Computed values

PBE run on MgO, (0001)-oriented slab, thickness ≈ 11 Å, Ni substituted for the outermost Mg finished: theoretical bandgap energy = 0.0 eV
LDA run on β-Si3N4 (space group P63/m) finished: theoretical bandgap energy = 4.1 eV [experiment: Si3N4 (amorphous): band gap = 5.0 eV (stoichiometric)]
MACE-MPA-0 (machine-learned potential) run on CsYCdN₂ (space group P222, #16) finished: V/N = 26 A^3/atom
PW91 run on ordered NaCl₀.₆I₀.₄ (space group C2/m, #12), (100) surface, t_film = 18.4 Å finished: electron affinity (EA) = 2.9 eV
HSE06 run on ordered Sc₂Se₀.₅S₂.₅, nanosheet finished: theoretical largest energy gap near the Fermi level = 2.107 eV, theoretical energy separation between the highest filled and lowest empty states = 2.107 eV
PBEsol run on Ge₂PbC₃ (space group P3m1, #156), neutral Ge vacancy (V_Ge) (site 1 of 2), 24-atom supercell, elemental reference states finished: E_f = 0.9 eV
PET-MAD-S 1.6 (machine-learned potential) run on Pt₃Hg (space group Pm3̄m, #221) finished: V/N = 16 A^3/atom
revPBE run on B1 YSe, P dopant on a Se site (P_Se), dopant: P, 25% (remark: doubtful) finished: DOS within ~0.4 eV of E_F = 0.436 states/eV per atom
r2SCAN+D3(BJ) run on ilmenite MgSnO₃, (112̄0) surface, t_film = 5.2 Å (remark: doubtful: it includes the strain energy of another functional's geometry) finished: γ_surf = 1.8 J/m²
RPBE run on cubic CdSe (space group F4̄3m, #216) finished: theoretical lowest direct bandgap = 0.777 eV [experiment: band gap = 1.7 eV (sphalerite, 300 K, direct)]
LDA run on In2TeSe (space group P4/mmm) finished: V/N = 26 A^3/atom
PET-OMat-S (machine-learned potential) run on ordered Mg₀.₂₅Cd₀.₂₅Zn₀.₅O (space group P3m1, #156), neutral Zn-on-Cd antisite (Zn_Cd), 32-atom supercell, elemental reference states finished: E_f = -1.0 eV
PBE run on Fe3N (space group P6322), B substituting for N, 25% B finished: DOS within ~0.4 eV of E_F = 0.830 states/eV per atom, spin polarization ratio near the Fermi energy = -35.67 %, net spin magnetisation per cell = 24.94 μ_B, largest single-site spin moment (m_max) = 2.142 μ_B
SevenNet-l3i5+D3(BJ) (machine-learned potential) run on AgGaTe2 (space group I-42d) finished: elastic tensor component C44 = 7.47 GPa, Voigt-Reuss-Hill Poisson ratio ν_VRH = 0.407, speed of sound (longitudinal, polycrystalline) = 3.052 km/s, speed of sound (shear waves, polycrystal) = 1.206 km/s, θ_D^el = 130.7 K [experiment: longitudinal speed of sound = 2.99 km/s, Debye temperature = 212 K (chalcopyrite)]
LDA run on ordered In₀.₅Al₀.₅As₀.₅Sb₀.₅ (space group P3m1, #156), (112̄0) surface, t_film = 10.8 Å finished: electron affinity (EA) = 4.2 eV
r²SCAN run on Al₃BiAsSb (space group P3m1, #156), (112̄0) surface, t_film = 4.3 Å finished: average distance from each atom to its closest neighbor = 2.532 angstrom, height difference between the highest and lowest nuclei in the film = 3.079 angstrom, minimum interatomic distance = 2.392 angstrom
PBE+D3(BJ) run on SnGe₂O₆ (space group C2/c, #15), (001) surface, t_film = 5.3 Å (remark: doubtful: it includes the strain energy of another functional's geometry) finished: γ_surf = 1.3 J/m²
PBE+D3(BJ) run on LaAgZnAs2 (space group P3m1), (11-20) surface, 8.6 Å film finished: theoretical lowest direct bandgap = 0.741 eV
PBE run on Cu6Hg3As4S12 (space group R3), neutral Hg-on-As antisite (site 2 of 2), 25-atom cell, from the pure elements (remark: doubtful: it includes the strain energy of another functional's geometry) finished: E_f = 1.3 eV
PBEsol run on chalcopyrite AgGaS₂, (110) surface, t_film = 6.0 Å finished: theoretical lowest direct bandgap = 1.817 eV [experiment: bulk AgGaS2 (I-42d): band gap = 2.7 eV (300 K, thermal gap)]
PBEsol run on YCo₅ (space group P6/mmm, #191), Fe dopant on a Co site (Fe_Co) (6-fold site), dopant: Fe, 6.67% finished: cell parameter a = 4.854 angstrom, unit-cell parameter c = 3.890 angstrom, mean dopant–neighbour distance over the 6 closest atoms = 2.409 angstrom, per-atom volume change ΔV/V_0 = 0.450 %
PBEsol run on W₃Ni (space group Pm3̄m, #221), (111) surface, t_film = 11.2 Å finished: work function φ = 5.1 eV
HSE06 run on ordered Hf₀.₇₅Zr₀.₂₅O₂ (space group Pmm2, #25) finished: theoretical largest energy gap near the Fermi level = 6.135 eV, theoretical energy separation between the highest filled and lowest empty states = 6.135 eV
PBE run on pyrochlore Cd₂Ta₂O₇, neutral Cd vacancy (V_Cd), cell size N_atoms = 44 finished: net spin magnetisation per cell = 1.998 μ_B, largest single-site spin moment (m_max) = 0.532 μ_B